First-principles data

crystal; symmetry; system; theory; remark; result; experiment
ordered Hf0.25Ti0.75; -; (0001) thin film, about 9 Å thick, with Zr for the outermost Hf; DFT-LDA; -; density of states N(E) averaged over approximately EF ± 0.2 eV 1.594 states/eV per atom; -
monoclinic Ge1 N4 Si1 Sn1; Pm; Al on the Si site (site 2 of 2), 1 in 4; PBE+D3(BJ); doubtful; "total spin moment ms of the cell 0.000 Bohr magnetons; maximum site-projected spin moment 0.000 Bohr magnetons"; -
L10 AuAg; P4/mmm; (101) surface, 12.0 Å film; GGA-PBEsol; doubtful: it includes the strain energy of another functional's geometry; surface energy σ 1.03 J/m2; -
RhPb2; I4/mcm; (101) surface, 6.6 Å film; RPBE; -; E_vac − EF 3.59 eV; -
alpha-alane (AlH3); -; (11-20) slab, 4.5 Å film; GGA-PBE; -; CBM depth below vacuum 3.38 eV; -
orthorhombic Cu1 Mg1 P1; Pnma; neutral Cu-site vacancy, 24-atom cell, from the pure elements; GGA-PBEsol; -; E_form 0.43 eV; -
orthorhombic ordered Sc0.6In0.4N; Immm; -; GGA-PBEsol; -; volume per atom 11.7 Å3/atom; -
monoclinic Bi3 Sb1 Se2 Te4; Pm; two-dimensional structure, 1 layer; HSE06@PBE; -; calculated smallest valence-to-conduction band gap at the same k-point 1.600 eV; -
orthorhombic Bi1 I2 S2 Sb1; Pmc21; -; PET-MAD-S 1.6+D3(BJ) (machine-learned potential); -; "isotropic shear modulus μ (Hill approximation) 11.22 GPa; Young's modulus (Voigt–Reuss–Hill average) 28.67 GPa; Poisson's ratio (Voigt–Reuss–Hill average) 0.277"; -
rutile GeO2 (101); -; 9.7 Å film; GGA-PBE; -; VBM depth below vacuum 7.41 eV; -
tetragonal Al1 In2 Sb3; I-4m2; -; PBE+D3(BJ); -; calculated energy separation between the highest filled and lowest empty states 0.144 eV; -
monoclinic Hf1 S1 Se1; C2/m; two-dimensional structure, 3 layers; HSE06@PBE; -; VBM depth below vacuum 6.14 eV; -
InGaAlAs3; Imm2; neutral In-on-Ga antisite, 30-atom cell, from the pure elements; GGA-PBE; -; E_form 0.20 eV; -
trigonal Pt1 S1 Se1; P-3m1; two-dimensional structure, 4 layers; GGA-PBE; doubtful: the gap is so narrow that the bands may be crossed or inverted; calculated smallest valence-to-conduction band gap at the same k-point 0.716 eV; -
vacancy-ordered double perovskite Cs2SnBr6; -; -; PBE+D3(BJ); -; "calculated largest spacing between adjacent energy levels near the Fermi level 2.480 eV; calculated energy separation between the highest filled and lowest empty states 1.235 eV"; -
zinc-blende CuCl; F-43m; Se substituting for Cl, 1 in 16; MACE-MPA-0 (machine-learned potential); -; substitution energy 0.52 eV; -
tetragonal Ba1 Cu2 Se2; I4/mmm; neutral antisite Cu on the Se sublattice, 25-atom cell; GGA-PBEsol; -; "avg. 1NN radial relaxation around the defect (+ outward, − inward) -0.282 Å; maximum change in position of a host atom 0.402 Å"; -
Pt1 S3 Se1 Sn1; -; two-dimensional structure; DFT-LDA; -; effective mass of electrons 0.56 m_0; -
SiGe7; P-43m; P substituting for Ge (next to 4 Ge), 1 in 56; r²SCAN; doubtful: it includes the strain energy of another functional's geometry; substitution energy 0.42 eV; -
rhombohedral Pt1 Rh1; R-3m; Ni on the Pt site, 25% Ni; GGA-PBEsol; doubtful; total spin moment ms of the cell 1.829 Bohr magnetons; -
I1 In1; -; (001) thin film, about 12 Å thick, with Tl for the outermost In; GGA-PBEsol; -; CBM depth below vacuum 3.56 eV; -
monoclinic Ge2 O6 Sn1 (001); C2/c; 10.6 Å film; LAK; -; CBM depth below vacuum 5.71 eV; -
rock-salt InP; Fm-3m; -; LDA (VWN); -; "density of states N(E) averaged over approximately EF ± 0.2 eV 0.533 states/eV per atom; avg. Fermi velocity vF 7.601 10⁵ m/s"; -
Hf1 S3; -; two-dimensional structure; HSE; -; VBM depth below vacuum 6.50 eV; -
H5As3O10; P-1; -; DFT-LDA; -; volume per atom 9.6 Å3/atom; volume 10.29 Å³/atom (diffraction)
trigonal Al1 B1 N2; P3m1; neutral N-site vacancy (next to 1 Al and 3 B), 36-atom cell; optB86b-vdW; doubtful; "total spin moment ms of the cell 0.103 Bohr magnetons; maximum site-projected spin moment 0.012 Bohr magnetons"; -
orthorhombic Co3 Pd1; Imm2; -; r²SCAN; -; "density of states N(E) averaged over approximately EF ± 0.2 eV 0.806 states/eV per atom; avg. Fermi velocity vF 3.620 10⁵ m/s; spin polarisation near the Fermi level -69.08 %; maximum site-projected spin moment 1.923 Bohr magnetons"; -
β-ZrNCl; -; two-dimensional structure, 2 layers; r²SCAN; -; mh* (harmonic average over directions) 1.396 m_0; -
orthorhombic ordered Sb2Se2.5S0.5; Pmn21; -; DFT-LDA; -; effective mass of electrons 0.37 m_0; -
orthorhombic ordered InSnO3I0.5Br0.5; Fmmm; -; GGA-PBE; -; volume per atom 17.6 Å3/atom; -
Al1 N1 (10-10); -; 10.8 Å film; GGA-PBE; -; VBM depth below vacuum 5.63 eV; Al1 N1 (P63mc): ionisation energy 9.5 eV (air-exposed epitaxial film, unchanged after sputter and anneal, synchrotron ARUPS)
gamma-Li3BN2; -; neutral B-site vacancy, 24-atom cell; GGA-PBEsol; -; "avg. 1NN radial relaxation around the defect (+ outward, − inward) -0.653 Å; maximum change in position of a host atom 0.856 Å"; -